First-principles data

HSE06 run on Sr₄Ta₂O₉ (P3̄m1, #164) finished: formation energy per atom = -3.03 eV atom⁻¹
r2SCAN+U+rVV10 run on ZnMnWBr₇ (C2/m, #12) (remark: the magnetic order is undecided) finished: net spin moment = 0.50 μ_B/atom
LDA run on Ni₃Sb (Pmmn, #59), compare: mixture finished: LDA equilibrium volume = 12.03 Å^3/atom, E_f (LDA) = -0.190 eV atom⁻¹ [experiment: volume 13.02 Å³/atom (diffraction), formation enthalpy -75.3 kJ/mol (δ)]
r2SCAN run on Rb₂CaF₄ (I4/mmm, #139) finished: ρ_calc = 3.48 g/cc, decomposition energy ΔEd (compound minus competing phases) = 6 meV per atom, cohesive energy = 4.49 eV atom⁻¹
r2SCAN run on Pb2BrClF2 (P4/nmm), no spin finished: bulk modulus B = 42 GPa
PBE run on K₃AuSi₄ (Pmmn, #59) finished: formation energy per atom = -0.17 eV atom⁻¹
HSE06 run on ScTeCl (Pmmn, #59) finished: computed band-gap energy = 1.09 eV
G0W0 with the Bethe-Salpeter equation (from r2SCAN) run on Cs₂LiVS₄ (Fddd, #70) finished: lowest direct excitonic transition energy from G₀W₀ and the Bethe–Salpeter equation = 1.98 eV, binding energy Eb of the lowest singlet exciton (G₀W₀ bands) = 1.43 eV
r2SCAN run on TaRuP (Pnma), no spin finished: ρ_calc = 12.42 g/cc, cohesive energy = 6.72 eV atom⁻¹, DOS(EF) = 0.198 per eV per atom
r2SCAN run on B2 ZrCu, spin-unpolarized finished: shear modulus = 28 GPa, E-modulus = 78 GPa [experiment: ZrCu (amorphous): shear modulus 31.25 GPa (metallic glass), Young's modulus 85 GPa (melt-spun metallic glass ribbon)]
r2SCAN run on Ti₂FeSi₂ (C2/m, #12) finished: net spin moment = 0.00 μ_B/atom
r2SCAN run on U5Si2P2 (Cmce) finished: ρ_calc = 10.62 g/cc, cohesive energy = 5.50 eV atom⁻¹, DOS(EF) = 1.02 per eV per atom